Simulation summary

At the DFT-r2SCAN level, Pb2SnSeTe2 (Imm2) shows a hole conductivity effective mass (directional harmonic mean) of 0.091 mₑ.
At the SCAN+rVV10 level, Ge<sub>3</sub>PdSr (Fmm2) shows a density of states within about 0.4 eV of the Fermi energy of 0.316 states/eV per atom.
According to DFT-HSE06, Li5Pd (P-62m) (on the lattice of Mg5Pd) has a density of states within about 0.2 eV of the Fermi energy of 0.321 states/eV per atom.
According to DFT-PBEsol, Ba4SiGe3O12 (P1) has a V/N of 16.5 Å^3/atom.
At the DFT-r2SCAN level, Pd<sub>4</sub>S (tetrapalladium sulfide) (P-42<sub>1</sub>c) (-1% uniaxial strain along [110]) shows a lowest zone-center optical phonon frequency (negative if imaginary) of 52.04 cm-1.
According to DFT-r2SCAN, Cd<sub>2</sub>HgMg<sub>2</sub>Te<sub>5</sub> (Imm2) (+0.8% biaxial strain in the (100) plane) has a lattice constant a of 4.596 Å, a b-axis lattice constant of 23.28 Å, a c-axis lattice parameter of 6.543 Å, a mass density of 5.275 g/cm3, an average nearest-neighbor distance ⟨d<sub>NN</sub>⟩ of 2.818 Å and a shortest Hg–neighbor distance in the first coordination shell of 2.856 Å.
At the DFT-HSE06 level, Cu2InAlSe4 (I-4) (+1.5% biaxial strain in the (001) plane) shows a calculated lowest direct bandgap of 1.451 eV, a strain energy per atom of 2.236 meV atom⁻¹ and a mean in-plane normal stress in the tension-positive convention of 1.000 GPa.
At the DFT-HSE06 level, B<sub>4</sub>Rh<sub>2</sub>Ta (Immm) shows a formation enthalpy of -0.66 eV per atom.
According to HSE12s, ordered Cd<sub>0.5</sub>Zn<sub>0.5</sub>Se (Pmc2<sub>1</sub>) has a calculated bandgap of 1.97 eV. In experiments on Cd0.5Zn0.5Se (alloy, F-43m), the band gap is 2.1 eV (experimental value quoted from Adachi's 2009 compilation).
At the DFT-r2SCAN level, Rb2KIrO6 (Fm-3m) shows an average electron effective mass of 1.22 mₑ.
According to DFT-r2SCAN, ScGaWO6 (P-31c) has a hole conductivity effective mass (directional harmonic mean) of 1.099 mₑ.
At the DFT-HSE06 level, β-strontium cyanamide (R-3m) (at 8 GPa) shows a calculated bandgap of 4.67 eV.
According to PET-MAD-S 1.6 (machine-learned potential), zinc-blende ZnS (-1% biaxial strain in the (110) plane) has a V/N of 19.3 Å^3/atom. In experiments on unstrained ZnS (F-43m), the volume is 19.78 Å³/atom (diffraction).
According to optB88-vdW, chalcopyrite CdGeP2 (I-42d) (-1% uniaxial strain along [001]) has a lowest zone-center optical phonon frequency (negative if imaginary) of 59.65 cm-1.
At the DFT-HSE06 level, CoCuAl4 (R-3m) (on the lattice of PtCuAl4) shows a calculated bandgap of 0.00 eV.
According to DFT (LDA), PtRhV<sub>2</sub> (P4/mmm) has a V/N of 13.2 Å^3/atom.
At the DFT-HSE06 level, ordered Si<sub>0.5</sub>Sn<sub>0.5</sub> (Cm) (at 3 GPa) shows a V/N of 25.7 Å^3/atom.
At the vdW-DF-C09 level, MgZn2O3 (P3m1) (at 10 GPa) shows a V/N of 11.2 Å^3/atom.
According to optPBE-vdW, AlCuPt<sub>2</sub> (Fm-3m) has a V/N of 14.3 Å^3/atom.
At the optB88-vdW level, HI<sub>2</sub>La (R3m) shows a C<sub>44</sub> of 6.68 GPa and a Poisson's ratio (Voigt–Reuss–Hill average) of 0.249.
According to HSE06+D3(BJ), Mo<sub>2</sub>S<sub>5</sub>SeV (P3m1) has a V/N of 16.8 Å^3/atom.
At the DFT (LDA) level, Cu<sub>5</sub>Sc (F-43m) shows a formation enthalpy of -0.17 eV per atom.
At the DFT-PBEsol level, BrGaH (C2/m) shows a V/N of 25.8 Å^3/atom.
At the MVS level, AsCdGaSe (R3m) shows a hole conductivity effective mass (directional harmonic mean) of 0.228 mₑ.